First-principles data

1. sodium titanium niobium nitride Na₂Ti₄Nb₅N₁₁ (space group P-6m2): r²SCAN net moment 0.00 μB per atom
2. Sr₄GeSi₃O₈(OH)₈ (space group C2): r²SCAN net moment 0.00 μB per atom
3. lithium beryllium gallium sulfide LiBe₂GaS₄ (space group I-4), phosphorus substitutional on sulfur (P_S): r²SCAN, against HSE06's band edges defect's donor level, below the conduction-band bottom 2.64 eV, defect's acceptor level, above the valence-band top 1.99 eV, defect's deepest level, from the nearer band edge 1.99 eV, peak energy of the acceptor's emission 1.48 eV, defect's classical barrier to capture 0.86 eV
4. Nd5NSe4 (space group C2/m), (10-1) surface: r²SCAN surface energy 0.58 J/m²
5. MgZnSiO₄ (space group Pnma): HSE theoretical band gap 5.21 eV
6. MgTi₄C₃N₂ (space group R-3m): GGA-PBEsol net moment 0.00 μB per atom
7. thiospinel CuTi₂S₄: r²SCAN volume 17.8 Å³ per atom [experimental value: volume 17.89 Å³/atom (293 K, diffraction)]
8. potassium mercury gallium sulfide KHg₂GaS₄ (space group I222): r²SCAN+rVV10 energy of formation -0.72 eV per atom
9. beryllium thorium nitride BeThN₂ (space group P2₁/c): r²SCAN bulk modulus 139 GPa
10. MgHfZrCN2 (space group P3m1), (01-12) surface: r²SCAN surface energy 1.42 J/m²
11. nickel zinc germanide Ni₂Zn₂Ge (space group P-3m1), (01-11) surface, spin-restricted: r²SCAN surface energy 1.22 J/m²
12. copper cadmium gallium sulfide CuCd₂GaS₄ (space group I-42m): HSE theoretical band gap 1.90 eV
13. potassium sodium tin oxide K₇NaSn₈O₁₂ (space group R3), (02-21) surface: r²SCAN (remark: perhaps lowered by a distortion) surface energy 0.56 J/m²
14. Mo₂GeCAs (space group P3m1), (0001) surface, slab: large: r²SCAN adsorption energy of F by r2SCAN -0.42 eV
15. Cu16Cd8Sn7TcTe24Se8 (space group Cm): r²SCAN+rVV10 (remark: the magnetic order is undecided) net moment 0.02 μB per atom
16. strontium iridium tantalum oxide Sr₂IrTaO₆ (space group P2₁/c), (10-1) surface: r²SCAN ionization potential 3.63 eV
17. intermetallic Ti₇AgGa₂ (space group P4/mmm), (001) surface: GGA-PBEsol surface energy 1.65 J/m²
18. MoSi2O7 (space group P4/mnc): r²SCAN+U net moment 0.00 μB per atom
19. GdSb17As6S36 (space group Pm): HSE theoretical band gap 1.39 eV
20. Mn₂Cr₅SbO₁₂ (space group P-1), (001) surface: r²SCAN adsorption energy of whole H2 in r2SCAN -0.27 eV
21. strontium neodymium oxide Sr₂Nd₂O₅ (space group Cmcm): HSE (remark: 4f levels left out) theoretical least direct gap 4.49 eV
22. MgHgSeS (space group R3m): r²SCAN+rVV10 volume 25.7 Å³ per atom
23. IrSiP (space group Pmn2₁), (101) surface: r²SCAN surface energy 1.55 J/m²
24. titanium platinum carbide Ti₉Pt₂C₈ (space group I4/mmm): r²SCAN net moment 0.00 μB per atom